Relaxed structures from a DFT study of Al on Zr's site in ZrO2 (P21/c)

They can include metastable forms, forms that only their symmetry keeps from distorting, and reference structures, such as a clean host or a free molecule. Many lattices were held, and may come from another functional.

A supercell with the defect (1 Al, 48 O and 23 Zr atoms, charge -1), relaxed in r2SCAN:
72
Lattice="6.0116 -5.229 -5.2649 6.0116 5.229 -5.2649 9.4467 0 5.2437" pbc="T T T"
Al 13.054 0.129 -8.808
O 11.47 1.236 -8.141
O 11.894 -1.33 -7.762
O 13.688 0.826 -7.123
O 8.555 0.915 -7.091
Zr 10.285 -0.237 -6.807
Zr 15.417 -0.228 -6.802
Zr 7.325 -2.885 -6.36
Zr 7.361 2.418 -6.371
O 14.234 -1.744 -6.065
O 9.073 3.509 -6.064
O 9.042 -1.742 -6.046
O 10.932 1.268 -5.445
O 16.073 1.271 -5.394
O 16.573 -1.268 -5.151
O 11.371 -1.292 -5.146
O 6.238 -1.211 -5.146
O 6.27 4.199 -5.031
O 8.107 1.731 -4.459
O 13.261 1.703 -4.495
O 7.971 -3.618 -4.434
Zr 9.714 -2.462 -4.166
Zr 14.996 -2.397 -4.171
Zr 14.965 2.841 -4.163
Zr 4.748 2.921 -4.156
Zr 9.811 2.871 -4.156
Zr 12.049 0.205 -3.769
Zr 6.906 0.24 -3.743
Zr 17.217 0.229 -3.747
O 8.607 -0.901 -3.44
O 13.78 -0.898 -3.446
O 18.925 -0.911 -3.422
O 8.598 4.332 -3.429
O 10.469 -3.901 -2.766
O 10.495 1.339 -2.79
O 15.653 1.344 -2.769
O 5.351 1.36 -2.753
O 5.825 -1.379 -2.519
O 10.946 -1.354 -2.526
O 16.107 -1.351 -2.523
O 10.972 3.882 -2.523
O 12.797 -4.341 -1.85
O 12.841 0.916 -1.874
O 2.547 0.883 -1.844
O 7.673 0.878 -1.821
Zr 4.258 -0.233 -1.538
Zr 9.401 -0.222 -1.54
Zr 14.546 -0.216 -1.537
Zr 6.51 -2.884 -1.167
Zr 11.634 -2.827 -1.117
Zr 6.482 2.401 -1.099
Zr 11.676 2.402 -1.117
O 8.217 -1.753 -0.832
O 13.297 -1.654 -0.806
O 13.404 3.532 -0.808
O 15.046 -3.75 -0.357
O 10.102 1.278 -0.166
O 4.904 1.265 -0.122
O 15.227 1.343 -0.147
O 5.395 -1.275 0.11
O 10.524 -1.268 0.119
O 12.398 -3.508 0.791
O 7.256 1.722 0.803
O 12.449 1.736 0.77
Zr 14.177 -2.455 1.069
Zr 6.053 0.221 1.512
Zr 11.269 0.224 1.485
O 7.773 -0.888 1.814
O 12.951 -0.914 1.816
O 9.681 1.319 2.432
O 10.113 -1.344 2.763
Zr 8.566 -0.161 3.745

A supercell with the defect (1 Al, 48 O and 23 Zr atoms, charge -1), relaxed in HSE06:
72
Lattice="6.0068 -5.2037 -5.2576 6.0068 5.2037 -5.2576 9.4308 0 5.2269" pbc="T T T"
Al 13.053 0.14 -8.809
O 11.463 1.229 -8.13
O 11.857 -1.341 -7.737
O 13.687 0.839 -7.13
O 8.557 0.922 -7.097
Zr 10.274 -0.241 -6.799
Zr 15.395 -0.229 -6.798
Zr 7.323 -2.87 -6.35
Zr 7.36 2.401 -6.359
O 9.024 -1.721 -6.022
O 14.203 -1.719 -6.04
O 9.055 3.502 -6.039
O 10.931 1.258 -5.44
O 16.062 1.263 -5.394
O 11.351 -1.292 -5.131
O 16.544 -1.268 -5.145
O 6.225 -1.207 -5.134
O 6.255 4.171 -5.017
O 8.112 1.7 -4.471
O 13.258 1.673 -4.508
O 7.975 -3.608 -4.447
Zr 9.709 -2.45 -4.164
Zr 14.974 -2.389 -4.171
Zr 14.944 2.824 -4.163
Zr 9.798 2.852 -4.154
Zr 4.741 2.902 -4.147
Zr 12.039 0.202 -3.762
Zr 6.903 0.234 -3.735
Zr 17.2 0.223 -3.746
O 8.588 -0.919 -3.418
O 13.751 -0.916 -3.425
O 18.891 -0.925 -3.41
O 8.582 4.294 -3.412
O 10.464 -3.886 -2.769
O 5.354 1.339 -2.753
O 10.491 1.327 -2.792
O 15.641 1.331 -2.775
O 5.811 -1.374 -2.512
O 10.926 -1.349 -2.519
O 16.078 -1.344 -2.524
O 10.949 3.861 -2.518
O 12.791 -4.306 -1.869
O 2.555 0.892 -1.854
O 12.837 0.926 -1.891
O 7.678 0.89 -1.839
Zr 4.25 -0.237 -1.539
Zr 9.387 -0.225 -1.542
Zr 14.524 -0.217 -1.543
Zr 6.503 -2.873 -1.163
Zr 11.623 -2.816 -1.115
Zr 6.476 2.382 -1.095
Zr 11.663 2.388 -1.115
O 8.194 -1.728 -0.813
O 13.271 -1.634 -0.793
O 13.374 3.53 -0.793
O 15.034 -3.731 -0.37
O 10.096 1.27 -0.173
O 15.216 1.339 -0.157
O 4.904 1.256 -0.126
O 5.378 -1.274 0.113
O 10.502 -1.267 0.119
O 12.441 1.707 0.748
O 12.392 -3.512 0.766
O 7.257 1.689 0.783
Zr 14.155 -2.446 1.055
Zr 6.045 0.215 1.511
Zr 11.254 0.218 1.481
O 7.749 -0.906 1.828
O 12.919 -0.932 1.824
O 9.674 1.308 2.419
O 10.089 -1.34 2.759
Zr 8.548 -0.164 3.734
